Computed values

calcium tetraborate (CaB4O7) in Cmcm, +3.6% biaxial strain in the (001) plane by GGA-PBEsol → volume 9 Å³ per atom
tetragonal YBa2Cu3O6 by r2SCAN meta-GGA → volume 15 Å³ per atom [measured: volume 14.75 Å³/atom (diffraction)]